First-principles data

Q: What does r2SCAN meta-GGA give for InGa2As3 (P63mc)?
A: The volume is 24.6 Å³/atom.

Task: estimate the DFT-LDA result for Ir<sub>2</sub>Au<sub>2</sub>Ga<sub>3</sub>Al<sub>3</sub> (No. 6) (-1.6% uniaxial strain along [001]).
Answer: longest distance from Au to its first shell of neighbours 3.084 Å and mean transverse strain 0.487 %

Task: estimate the DFT (PBEsol) result for Sr2TiNbO6 (P4/mmm).
Answer: bulk modulus 186 GPa

Q: What does DFT (PBE) give for YInGa2O6 (R3)?
A: The lattice constant a is 5.406 Å, the lattice constant c is 14.24 Å, the density is 6.069 g/cm³, the mean distance to the nearest neighbour is 2.061 Å, the shortest distance from Ga to its first shell of neighbours is 2.011 Å and the longest distance from Ga to its first shell of neighbours is 2.130 Å.

Task: estimate the GFN1-xTB (tight binding) result for ordered Sn<sub>0.125</sub>Ge<sub>0.625</sub>Si<sub>0.25</sub> (No. 156) (-1.5% uniaxial strain along [0001]).
Answer: calculated band gap 0.00 eV

Q: What does AM05 give for SnGeBi<sub>2</sub>Te<sub>5</sub> (No. 160) (remark: doubtful: the gap is so narrow that the bands may be inverted)?
A: The hole mass (harmonic mean over directions) is 0.280 m_e.

Q: What does rev-vdW-DF2 give for InBN2 (P-6m2)?
A: The formation energy is 1.15 eV/atom.

Q: What does PET-OMat-S (machine-learned potential) give for CoPt<sub>4</sub>Pd<sub>3</sub>Si<sub>8</sub> (No. 6)?
A: The volume is 14.8 Å³/atom.

Task: estimate the DFT (PBE) result for Pd<sub>14</sub>Ni<sub>6</sub>Bi<sub>6</sub>Sb (No. 148).
Answer: largest spin moment on one atom 0.000 μB

Task: estimate the DFT (PBE) result for IrPd<sub>3</sub>Si<sub>4</sub> (No. 6) (+3% uniaxial strain along [001]).
Answer: density of states within about 0.2 eV of the Fermi level 0.254 states/eV per atom, energy relative to the unstrained cell 5.969 meV/atom and uniaxial stress, positive in tension 4.323 GPa

Task: estimate the PBE+D3(BJ) result for InGa<sub>2</sub>AlSe<sub>4</sub> (No. 156).
Answer: formation energy -0.55 eV/atom

Q: What does DFT (PBEsol) give for Pt5Al3 (Pbam) (+1.2% biaxial strain in the (001) plane)?
A: The density of states within about 0.4 eV of the Fermi level is 0.270 states/eV per atom, the energy relative to the unstrained cell is 3.232 meV/atom and the mean in-plane stress, positive in tension is 2.960 GPa.

Task: estimate the DFT (PBEsol) result for YScSi2O7 (C2) (+2% uniaxial strain along [100]) (remark: without LO-TO splitting).
Answer: highest zone-center phonon frequency 1019 cm-1

Q: What does optB88-vdW give for OsSi (Pm-3m) (+3% shear strain between [110] and [001])?
A: The lowest optical phonon at the zone centre (negative if imaginary) is 177.6 cm⁻¹.

Q: What does DFT (PBEsol) give for FeNiO<sub>2</sub> (No. 123)?
A: The volume is 9.3 Å³/atom.

Q: What does MACE-MPA-0 (machine-learned potential) give for CdSnCu<sub>2</sub>O<sub>4</sub> (No. 44) (remark: not the ground state; without LO-TO splitting)?
A: The highest zone-center phonon frequency is 525 cm-1.

Task: estimate the revPBE result for AlBNP (No. 8) (-0.5% uniaxial strain along [001]).
Answer: volume 12.3 Å³/atom

Q: What does DFT-LDA give for CuAlTe2 (Amm2)?
A: The volume is 24.2 Å³/atom.

Q: What does DFT (PBEsol) give for tin dioxide (No. 152)?
A: The formation energy is -1.38 eV/atom.
Experimentally, SnO2 (tetragonal, P42/mnm) has a formation enthalpy of -577.6 kJ/mol (298.15 K).

Task: estimate the GLLB-SC result for SrPbTiSnO<sub>6</sub> (No. 47) (at 2.5 GPa).
Answer: calculated smallest direct gap 4.513 eV

Q: What does AM05 give for PtAgCuIn (No. 47)?
A: The volume is 15.7 Å³/atom.

Task: estimate the DFT (PBEsol) result for PtPb4 (P4/nbm) (-2.25% biaxial strain in the (100) plane).
Answer: volume 25.9 Å³/atom
In experiments on unstrained PtPb4 (P4/nbm), the volume is 26.55 Å³/atom (diffraction).

Q: What does optB88-vdW give for β′-AgZn (No. 221)?
A: The density of states within about 0.2 eV of the Fermi level is 0.246 states/eV per atom and the mean Fermi velocity is 14.77 10⁵ m/s.

Q: What does DFT (PBE) give for Na<sub>2</sub>NiF<sub>6</sub> (No. 225)?
A: The bulk modulus is 29 GPa.

Task: estimate the HSE03 result for Cu<sub>2</sub>SiO<sub>3</sub> (No. 36).
Answer: calculated band gap 2.63 eV

Task: estimate the DFT (PBE) result for AuCuSnBi (No. 156) (-2% biaxial strain in the (11-20) plane).
Answer: volume 22.7 Å³/atom

Q: What does DFT (PBEsol) give for HfZr2VSe8 (R3m) (at 4 GPa)?
A: The volume is 19.6 Å³/atom.

Task: estimate the DFT (PBEsol) result for fcc platinum.
Answer: density of states within about 0.2 eV of the Fermi level 1.783 states/eV per atom and mean Fermi velocity 4.321 10⁵ m/s

Q: What does DFT (PBE) give for A15 Ta<sub>3</sub>Au?
A: The lattice constant a is 5.239 Å, the density is 17.09 g/cm³ and the mean distance to the nearest neighbour is 2.697 Å.
When Ta3Au (Pm-3n) is measured, a = 5.224 Å (A15).

Q: What does CHGNet 0.3.0 (machine-learned potential) give for Pd<sub>2</sub>CuAl (No. 187) (at 4 GPa)?
A: The volume is 14.1 Å³/atom.

Q: What does r2SCAN+D3(BJ) give for InGaPAs (No. 160) (-0.5% biaxial strain in the (0001) plane)?
A: The energy relative to the unstrained cell is 0.662 meV/atom and the mean in-plane stress, positive in tension is -0.765 GPa.

Task: estimate the SevenNet-l3i5 (machine-learned potential) result for Os<sub>2</sub>P<sub>2</sub>NCl (No. 7) (-2.25% uniaxial strain along [010]).
Answer: energy relative to the unstrained cell 3.639 meV/atom and uniaxial stress, positive in tension -3.094 GPa